Computed values

Calculations on InGa<sub>3</sub>Al<sub>4</sub>N<sub>8</sub> [P3m1] (uniaxial strain ∥ [0001]: +1.5%) with DFT-HSE06 yield an average volume per atom of 11.5 A^3/atom.

When unstrained Mg2Si (Fm-3m) is measured, the highest zone-centre phonon is 266.9 cm⁻¹ (300 K, infrared-active TO mode). With PBEsol+D3(BJ), we obtain for magnesium silicide (Mg<sub>2</sub>Si) [Fm-3m] (uniaxial strain ∥ [111]: +1.6%) (remark: without LO-TO splitting) a top zone-centre optical mode of 302 cm-1.

With DFT (LDA), we obtain for Sc2HfPd [P4/mmm] a DOS within ~0.2 eV of E<sub>F</sub> of 1.097 states/eV per atom and a Fermi-surface average of v<sub>F</sub> of 3.007 10⁵ m/s.

With DFT-PBEsol, we obtain for Hf3Ti3Ru4Ir2 [P4/mmm] (remark: without LO-TO splitting) a top zone-centre optical mode of 252 cm-1.

Calculations on orthorhombic perovskite potassium niobate (+1.5% shear deformation between [001] and [100]) with revPBE0 (remark: doubtful: the cells may differ in a second way, such as a distortion that only some of them made, so their differences needn't come from the stated change) yield a theoretical E<sub>g</sub> of 4.41 eV.

Calculations on Fe<sub>7</sub>Ni<sub>2</sub> [P-31m] with MACE-MPA-0 (machine-learned potential) yield a C<sub>44</sub> of 31.26 GPa, a Poisson's ratio from the Hill-averaged bulk and shear moduli of 0.394, a polycrystalline longitudinal elastic wave velocity v<sub>l</sub> of 4.621 km s⁻¹, a polycrystalline shear wave velocity of 1.935 km s⁻¹ and a θ<sub>D</sub>^el of 287.0 K.

With DFT-PBEsol, we obtain for Ti<sub>4</sub>GaSiC<sub>2</sub> [P-6m2] an average volume per atom of 13.0 A^3/atom.

With DFT-PBEsol, we obtain for Cu<sub>2</sub>BiSbS<sub>2</sub>Cl<sub>4</sub> [Amm2] a ΔH<sub>f</sub> of -0.61 eV per atom.